Computed values

## SnGeO2 (P4/nmm), +3% biaxial strain in the (001) plane
rev-vdW-DF2 results
volume: 17 Å³ per atom

## H2NiSeO5 (C2/c, #15)
MACE-MPA-0 (machine-learned potential) results
volume: 11 Å³ per atom

## Ni3TeO6 (trinickel tellurate) (R3, #146)
SevenNet-0 (machine-learned potential) results
volume: 11 Å³ per atom
observed: volume 10.37 Å³/atom (292 K, diffraction)

## KAuS (Cmcm), -1.6% uniaxial strain along [001]
SevenNet-0 (machine-learned potential) results
remark: doubtful: it relaxed to a cell whose proportions differ from the given one's by over 8%
volume: 30 Å³ per atom
observed: unstrained KAuS (Cmcm): volume 26.89 Å³/atom (diffraction)

## VSe (P63/mmc)
DFT (PBE) results
remark: not the ground state; doubtful
volume: 18 Å³ per atom
observed: volume 16.59 Å³/atom (diffraction)

## HfZr3S8 (P-4m2, #115)
DFT-LDA results
volume: 20 Å³ per atom

## ZnSiN2 (zinc silicon nitride) (R3m, #160), (0001) biaxial strain, ε = +1.2%
PET-OMat-S+D3(BJ) (machine-learned potential) results
volume: 11 Å³ per atom

## In2ClI (Amm2, #38), under uniaxial strain of -0.75% in the [010] direction
rev-vdW-DF2 results
volume: 34 Å³ per atom

## Ti2Nb3CrN6 (P3m1, #156)
DFT (PBEsol) results
volume: 10 Å³ per atom

## YNbO4 (yttrium orthoniobate) (P2_1, #4), under uniaxial strain of +1.5% in the [001] direction
DFT (PBEsol) results
volume: 12 Å³ per atom
observed: unstrained YNbO4 (C2/c): volume 12.22 Å³/atom (diffraction)

## La2PtVO6 (P4/mmm, #123)
DFT (PBEsol) results
volume: 12 Å³ per atom

## hexagonal tripotassium antimonide
r2SCAN meta-GGA results
volume: 43 Å³ per atom
observed: volume 42.02 Å³/atom (diffraction)

## PbFBr (P4/nmm, #129)
PET-OMAD-S (machine-learned potential) results
volume: 22 Å³ per atom
observed: volume 22.10 Å³/atom (diffraction)

## Zn6WO8 (Fm-3m, #225), under 4 GPa pressure
DFT-LDA results
volume: 10 Å³ per atom

## TiTaAl4 (Amm2, #38)
r2SCAN meta-GGA results
volume: 16 Å³ per atom

## ScPb2NbO6 (Pmm2, #25), (010) biaxial strain, ε = -3%
DFT (PBE) results
volume: 14 Å³ per atom

## TiNbGe2Si2 (C2, #5), (100) biaxial strain, ε = -1.6%
PET-MAD-S 1.6 (machine-learned potential) results
volume: 15 Å³ per atom

## ZrTiN2 (P4/mmm, #123)
DFT (PBE) results
volume: 11 Å³ per atom

## Sc3TaO7 (C222_1, #20)
MACE-MPA-0 (machine-learned potential) results
volume: 12 Å³ per atom

## Hf3Ti2Ga3 (P6_3/mcm, #193), (0001) biaxial strain, ε = -0.8%
PET-OMat-S (machine-learned potential) results
volume: 18 Å³ per atom

## Ba2TiSnO6 (P4/mmm, #123), under 10 GPa pressure
rigid-ion Morse (force field) results
volume: 13 Å³ per atom

## diamond (carbon), (001) biaxial strain, ε = -1%
CHGNet 0.3.0 (machine-learned potential) results
volume: 6 Å³ per atom
observed: unstrained C (Fd-3m): volume 5.67 Å³/atom (323 K, diffraction)

## Ru5Rh (P-3m1, #164), (0001) biaxial strain, ε = -1.2%
r²SCAN+rVV10 results
volume: 13 Å³ per atom

## Ga2Al3As5 (I-4m2), -0.8% biaxial strain in the (001) plane
DFT (PBE) results
volume: 23 Å³ per atom